YAlCO (R-3m, No. 166)
functional: HSE06 hybrid DFT
formation energy: -1.8 eV per atom

platinum diantimonide (PtSb2) (Fm-3m, No. 225)
functional: MACE-MPA-0 (machine-learned potential)
remark: without LO-TO splitting
highest zone-center phonon frequency: 118 cm⁻¹
measured: PtSb2 (Pa-3): highest zone-centre phonon = 202 cm⁻¹ (single crystal, 295 K, far-infrared reflectivity)

SrHfSb (I4/mmm, No. 139)
functional: HSE06 hybrid DFT
remark: without LO-TO splitting
highest zone-center phonon frequency: 160 cm⁻¹

Sr6S5Se (C2/m)
functional: r2SCAN meta-GGA
mean electronic relative permittivity: 4.344
long-wavelength refractive index (mean over directions): 2.084

Ni4AuCuSn2 (Amm2, No. 38)
functional: HSE06 hybrid DFT
calculated band gap: 0.0 eV

NbSi (Cmcm, No. 63)
functional: r2SCAN+rVV10
calculated band gap: 0.0 eV

LiBaBi (P63/mmc)
functional: SOGGA11-X
calculated band gap: 2.4 eV

HfIn3 (Fmmm, No. 69)
functional: GGA-PBEsol
density of states within about 0.4 eV of the Fermi level: 0.360 states/eV per atom
highest zone-centre vibration of the computed cell: 169.5 cm⁻¹

vanadium diantimonide (VSb2) (I4/mcm, No. 140), (110) plane strained biaxially by -3%
functional: GGA-PBEsol
lowest optical phonon at the zone centre (negative if imaginary): 110.2 cm⁻¹

Cs2NaAlCl6 (Fm-3m, No. 225)
functional: r2SCAN meta-GGA
lowest optical phonon at the zone centre (negative if imaginary): 56.05 cm⁻¹
mean electronic relative permittivity: 2.728
long-wavelength refractive index (mean over directions): 1.652
birefringence (extraordinary less ordinary index): 0.000

ZrAgPdAl (F-43m, No. 216)
functional: GGA-PBEsol
lowest optical phonon at the zone centre (negative if imaginary): 96.60 cm⁻¹
electron-phonon coupling constant λ: 0.774
electrons' mean free path at 300 K: 3.309 nm

Hf3ZrTa2Nb2Ge4 (C2)
functional: HSE06 hybrid DFT
density of states within about 0.4 eV of the Fermi level: 0.367 states/eV per atom
energy of mixing from Zr2TaNbGe2 and Hf2TaNbGe2 in the Immm structure: 0.091 meV/atom

Na2MgSbH (P4/mmm)
functional: r2SCAN meta-GGA
density: 3.353 g/cm³
mean distance to the nearest neighbour: 2.447 Å
lattice constant a: 4.448 Å
lattice constant c: 4.832 Å
mean distance from the Mg site to its 2 nearest neighbours: 2.416 Å

Mo2Si (I4/mmm, No. 139)
functional: rVV10
formation energy: -0.1 eV per atom

InGaTe2S (Cm)
functional: rVV10
formation energy: -0.3 eV per atom

Ta3W6NbNi2 (Immm, No. 71)
functional: HSE06 hybrid DFT
volume: 16 Å³ per atom